r²SCAN run on monoclinic In₂Ga₃Sn in C2/c finished: ε1 at 633 nm = -41, ε″(633 nm) = 24
r²SCAN run on monoclinic Na₂IrH₂F₈ in C2/m finished: magnitude of e²qQ/h at the H site = 0.205 MHz, highest nuclear quadrupole resonance frequency of hydrogen = 0.154 MHz
r2SCAN+rVV10 run on C21H19N3O4 in P1 finished: second-order elastic constant C24 = -7.0 GPa, second-order elastic constant C25 = 1.7 GPa, second-order elastic constant C26 = -4.5 GPa, second-order elastic constant C34 = -3.9 GPa, second-order elastic constant C35 = 3.0 GPa, second-order elastic constant C36 = -2.7 GPa
r²SCAN run on cubic RuIrGa₂ in Fm3̄m finished: second-order elastic constant C11 = 399 GPa, second-order elastic constant C12 = 160 GPa, second-order elastic constant C44 = 108 GPa
HSE06 run on half-Heusler TaIrSn finished: calculated minimum direct energy gap = 2.33 eV, calculated band gap including spin-orbit coupling = 1.54 eV, calculated minimum direct band gap with spin-orbit coupling = 2.34 eV [experiment: smallest direct gap 2.4 eV (powder, diffuse reflectance), optical gap 2.4 eV (diffuse reflectance)]
r²SCAN run on triclinic AgSn₄(PO₄)₆ in P1̄ finished: net magnetic moment μ = 0.0 Bohr magnetons per atom
HSE06 run on triclinic Ti₁₃Te₂₄ in P1̄ finished: calculated band gap = 0.0 eV
r2SCAN+U run on triclinic Rb₂CeCuF₈ in P1̄ finished: Rb 4p PDOS per atom integrated over occupied states = 6.0, DOS-weighted average of E − E_VBM over occupied Rb 4p states = -7.46 eV, Ce 5d PDOS per atom integrated over occupied states = 1.1, DOS-weighted average of E − E_VBM over occupied Ce 5d states = -3.41 eV, Ce 4f PDOS per atom integrated over occupied states = 0.8, DOS-weighted average of E − E_VBM over occupied Ce 4f states = -2.20 eV
r2SCAN+U run on tetragonal Sr₂CoSnO₆ in P4/mmm finished: electronic density of states N(EF) with SO coupling = 0.05 per eV per atom
r²SCAN run on cubic MnRhIrAl in F4̄3m finished: ⟨q_Bader⟩(Mn) = 0.93 e, ⟨q_Bader⟩(Rh) = -1.11 e, ⟨q_Bader⟩(Ir) = -1.92 e, ⟨q_Bader⟩(Al) = 2.10 e
r2SCAN+rVV10 run on Pb2BiI in R-3m finished: calculated band gap = 0.0 eV
r²SCAN run on tetragonal ScPd₂Si₂ in I4/mmm finished: ε1 at 633 nm = -2.6, ε″(633 nm) = 14